DFT results

crystal & space group & system & observed & method & remark & result \\
\hline
Ag$_3$Co$_3$Fe$_2$ & P4mm, tetragonal & - & - & EAM (force field) & - & volume per atom 13.7 A^3/atom \\
PbMgSeTe & P3m1 & - & - & MACE-MPA-0 (machine-learned potential) & - & ΔE$_f$ -0.69 eV atom⁻¹ \\
SnNiCu$_2$ & Amm2, orthorhombic & (001) in-plane biaxial strain of -2% & unstrained SnNiCu2 (Fm-3m): volume = 13.26 Å³/atom (diffraction) & PBEsol & - & volume per atom 13.1 A^3/atom \\
lanthanum oxyselenide & P$\bar{3}$m1, trigonal & - & volume = 20.44 Å³/atom (diffraction) & WC & - & volume per atom 20.2 A^3/atom \\
ZrTiN2 & R-3m & +2% biaxial strain in the (0001) plane, other dimensions held & - & PET-OMat-S (machine-learned potential) & - & energy relative to the unstrained structure 14.53 meV atom⁻¹; average in-plane normal stress (+ tensile, − compressive) 10.23 GPa \\
AlSbP2Br2 & P2/m & - & - & PBE+D3(BJ) & - & electronic density of states near the Fermi level (within about 0.2 eV) 0.233 states/eV per atom \\
InBSb$_2$ & R3m, rhombohedral & - & - & LDA & - & electronic density of states near the Fermi level (within about 0.2 eV) 0.191 states/eV per atom; average Fermi velocity 4.588 10⁵ m/s; Voigt–Reuss–Hill shear modulus 23.55 GPa; modulus of elasticity (Hill average) 62.28 GPa; elastic modulus C$_{11}$ 75.94 GPa; elastic modulus C$_{12}$ 36.55 GPa \\
Cu$_2$Pt & P$\bar{3}$m1, trigonal & - & - & PBE & - & volume per atom 13.5 A^3/atom \\
germanium nitride & I$\bar{4}$3d, cubic & - & Ge3N4 (Fd-3m): highest zone-centre phonon = 854 cm⁻¹ (polycrystal, Raman) & PBEsol & without LO-TO splitting & highest Γ-point phonon frequency 834 cm^-1 \\
TaLi$_7$O$_6$ & R3, rhombohedral & - & - & r2SCAN & - & calculated bandgap energy 4.91 eV \\
MgSnSeTe & P4/mmm & +0.75% uniaxial strain along [110] & - & PBE & - & average lateral strain -0.117 % \\
B20 iron monosilicide & - & uniaxial [111] strain of -0.8% & unstrained FeSi (B20, P213): band gap = 0.06 eV (approximate value) & GW (G₀W₀@PBEsol) & doubtful: the gap is so narrow that the bands may be crossed or inverted & calculated bandgap energy 0.13 eV \\
Al$_3$InZn$_2$O$_8$ & R$\bar{3}$m, rhombohedral & under 4 GPa & - & r2SCAN & - & conduction-band effective mass 0.34 m₀ \\
nickel oxide & Cmc2$_1$, orthorhombic & - & NiO (NaCl type, Fm-3m): density = 6.8 g/cm³ (pycnometry) & PBE & - & calculated density 5.686 g cm⁻³; average nearest-neighbor distance 1.919 Å; cell parameter a 3.100 Å; length of lattice vector b 5.240 Å; cell length c 5.372 Å; average of the 4 shortest interatomic distances from the Ni site 1.937 Å \\
Hf$_2$ScLaO$_7$ & C2/c, monoclinic & C2 atomic arrangement with 33% mixed pairs & - & SevenNet-0 (machine-learned potential) & - & ΔE$_f$ -3.47 eV atom⁻¹ \\
Ga$_4$Mn & Im$\bar{3}$m, cubic & uniaxial [111] strain of -1.5% & - & SevenNet-0 (machine-learned potential) & - & energy relative to the unstrained structure 1.062 meV atom⁻¹; uniaxial tensile stress (negative in compression) -1.308 GPa \\
W3GeSi5 & Fmm2 & - & - & PBEsol & - & volume per atom 13.6 A^3/atom \\
GaSc$_6$YN$_8$ & Pmm2, orthorhombic & - & - & MACE-MPA-0 (machine-learned potential) & - & volume per atom 11.7 A^3/atom \\
Al$_2$GaInO$_6$ & P-6m2, no. 187 & - & - & MACE-MPA-0 (machine-learned potential) & - & volume per atom 11.2 A^3/atom \\
InCuO & Aem2 & - & - & revPBE & - & ΔE$_f$ -0.36 eV atom⁻¹ \\
hcp osmium & - & - & - & revTPSS & - & electronic density of states near the Fermi level (within about 0.2 eV) 0.573 states/eV per atom; average Fermi velocity 7.987 10⁵ m/s \\
wurtzite gallium nitride & - & (0001) biaxial strain, ε$_∥$ = +4.5%, ε$_⊥$ = 0 & - & LDA & - & energy relative to the unstrained structure 62.91 meV atom⁻¹; average in-plane normal stress (+ tensile, − compressive) 18.01 GPa \\
TiMnPb2Si2 & C2/m & - & - & SCAN & doubtful: it includes the strain energy of another functional's geometry & ΔE$_f$ 0.18 eV atom⁻¹ \\
Mg4ZnO5 & I4/mmm & - & - & PBE & - & conduction-band effective mass 0.34 m₀ \\
Co$_3$Fe$_5$ & C2/m, monoclinic & (001) biaxial strain, ε$_∥$ = +2.4%, ε$_⊥$ = 0 & - & PBEsol & - & electronic density of states near the Fermi level (within about 0.2 eV) 0.689 states/eV per atom; spin polarization around the Fermi energy -48.57 %; maximum spin magnetic moment on a single atom 2.587 μ_B; average in-plane normal stress (+ tensile, − compressive) 11.01 GPa \\
CuDyCs$_2$Cl$_6$ & Fm$\bar{3}$m, cubic & - & - & HSE06 & - & net magnetization 0.50 μ_B/atom \\
SnGeSe$_2$ & P4/mmm, tetragonal & - & - & PBE & - & calculated density 5.718 g cm⁻³; average nearest-neighbor distance 2.937 Å; cell parameter a 4.156 Å; cell length c 5.874 Å; average of the 6 shortest interatomic distances from the Se site 2.938 Å \\
ditantalum nitride & P$\bar{3}$1m, trigonal & - & - & LDA & - & electronic density of states near the Fermi level (within about 0.2 eV) 0.341 states/eV per atom \\
rock-salt hafnium carbide & Fm$\bar{3}$m, cubic & under 10 GPa & - & PBEsol & without LO-TO splitting & highest Γ-point phonon frequency 487 cm^-1 \\
HfSSe & P3m1 & - & - & LDA & - & volume per atom 21.9 A^3/atom \\
BiSb$_6$ & C2/m, monoclinic & - & - & MACE-MPA-0 (machine-learned potential) & - & volume per atom 31.1 A^3/atom \\
β-silicon nitride & - & (0001) in-plane biaxial strain of -0.5% & Si3N4 (amorphous): electron mass = 0.5 m_e (film, approximate value) & GFN1-xTB (tight binding) & - & conduction-band effective mass 1.27 m₀ \\